Computed values

At the rVV10 level, BiTeF (P3m1, trigonal) (ε_[11-20] = -0.8%, uniaxial) (remark: doubtful: it relaxed to a cell whose proportions differ from the given one's by over 8%) shows a theoretical smallest direct gap of 1.064 eV.
At the HSE06 level, cubic perovskite CsTaO3 shows a theoretical smallest direct gap of 3.024 eV.
In the lab, MoTe2 (P63/mmc) at ambient pressure shows a smallest direct gap of 1.03 eV (room-temperature photoluminescence). At the LDA level, 3R-MoTe2 (R3m) (at 6 GPa) (remark: doubtful: the gap is so narrow that the bands may be crossed or inverted) shows a theoretical smallest direct gap of 1.048 eV.
According to CAM-B3LYP+SOC, CuAlSTe (Cc, monoclinic) has a theoretical smallest direct gap of 5.139 eV.
According to HSE06, Rb3TeH (Pm-3m, cubic) (lattice fixed to that of K3TeH) has a theoretical smallest direct gap of 3.779 eV.
At the HSE06 level, Ge2BiSbS5 (Cm, monoclinic) (lattice fixed to that of Ge2BiSbSe5) shows a theoretical smallest direct gap of 1.035 eV.
According to HSE06, Sr2HfPtO6 (C2/m, monoclinic) (+3% equibiaxial strain in (001), other strain components zero) has a theoretical smallest direct gap of 3.287 eV.
According to DD-RSH-CAM, Tl2CdZnF6 (Fm-3m, cubic) (lattice fixed to that of Cs2CdZnF6) has a theoretical smallest direct gap of 6.799 eV.
Experimentally, Ba2In2O5 (Ima2) has an optical gap of 2.94 eV (at an unstated temperature, by diffuse reflectance spectroscopy, on a polycrystal). According to EV93, Ba2In2O5 (C2/m, monoclinic) has a theoretical smallest direct gap of 2.262 eV.
Measurements on LiGaTe2 (chalcopyrite, I-42d) find a band gap of 2.31 eV. According to HSE03, LiGaTe2 (P3m1, trigonal) has a theoretical smallest direct gap of 0.835 eV.
According to M06, ScAgCr2O8 (I-4m2, tetragonal) (under 2.5 GPa) has a theoretical smallest direct gap of 2.727 eV.
According to mTASK, antiperovskite Ba3SnO (Pm-3m, cubic) has a theoretical smallest direct gap of 0.260 eV.
According to rev-vdW-DF2, Ba2GeO4 (I4/mmm, tetragonal) has a theoretical smallest direct gap of 2.591 eV.
According to GLLB-SC, Pd2Cl5F3 (Cm, monoclinic) ((001) biaxial strain, ε = -3.6%) has a theoretical smallest direct gap of 0.820 eV.
At the PBEsol+D3(BJ) level, AgInSTe (I212121) shows a theoretical smallest direct gap of 0.174 eV.
Measurements on Ag2Se (P212121) find a band gap of 0.2 eV (polycrystal). At the HSEsol level, Ag2Se (Cmcm, orthorhombic) shows a theoretical smallest direct gap of 1.342 eV.
According to PBEsol, Ca6SnPbNF (F-43m, cubic) (remark: doubtful: the gap is so narrow that the bands may be crossed or inverted) has a theoretical smallest direct gap of 0.079 eV.
At the HSE06 level, HfZrO4 (Pmmn, orthorhombic) (shear strain of +1.5% between the [010] and [100] directions) shows a theoretical smallest direct gap of 5.884 eV.
At the PBEsol level, Na2CuNbS4 (I-42m, tetragonal) shows a theoretical smallest direct gap of 1.330 eV.
According to DD-PBE0, Ba2ZrGeO6 (Fm-3m, cubic) (lattice fixed to that of Ba2ZrSnO6) has a theoretical smallest direct gap of 5.072 eV.
According to HSE06, AlB4N5 (I-4m2, tetragonal) (ε_[110] = +2%, uniaxial) has a theoretical smallest direct gap of 4.985 eV.
At the HSE06 level, Ga2TaNbO8 (P2, monoclinic) shows a theoretical smallest direct gap of 5.073 eV, a shear modulus (Hill average) of 89.88 GPa, a Young's modulus (Hill average) of 237.4 GPa, a Poisson's ratio (Hill average) of 0.321, a longitudinal speed of sound in a polycrystal of 6.935 km/s and a transverse speed of sound in a polycrystal of 3.562 km/s.
At the HSE06 level, B3P2Sb (P3m1, trigonal) ((0001) biaxial strain, ε = +0.5%) shows a theoretical smallest direct gap of 2.314 eV, an energy relative to the unstrained cell of 0.740 meV/atom and a mean in-plane stress, positive in tension of 1.831 GPa.
At the HSE06+D3 level, HfSeH2 (R-3m, rhombohedral) ((0001) biaxial strain, ε = -1%) shows a theoretical smallest direct gap of 1.568 eV, an energy relative to the unstrained cell of 2.253 meV/atom and a mean in-plane stress, positive in tension of -2.752 GPa.
At the LDA level, SrC2 (P42/mnm) shows a theoretical smallest direct gap of 2.344 eV.
According to r2SCAN+SOC, Cu3TaS2Te2 (Cmm2, orthorhombic) (+3% uniaxial deformation along [010], cell otherwise fixed) has a theoretical smallest direct gap of 1.927 eV.
According to DD-RSH-CAM, AgInGeO4 (I-4) has a theoretical smallest direct gap of 4.396 eV.
At the r2SCAN+D3(BJ)-ATM level, Sc2ZnGeN4 (I-4, tetragonal) ((110) biaxial strain, ε = +1.6%) shows a theoretical smallest direct gap of 3.211 eV.
At the r2SCAN50+SOC level, Cu2HgSiS4 (I-42m, tetragonal) shows a theoretical smallest direct gap of 4.207 eV.
At the M06 level, Sc2S2Se (Immm, orthorhombic) (ε_[001] = +1%, uniaxial) shows a theoretical smallest direct gap of 3.256 eV.
According to HSE06, AcScTeO6 (P312, trigonal) has a theoretical smallest direct gap of 4.788 eV.
According to PBEsol, orthorhombic perovskite KNbO3 ((001) biaxial strain, ε = +1.2%) has a theoretical smallest direct gap of 2.767 eV.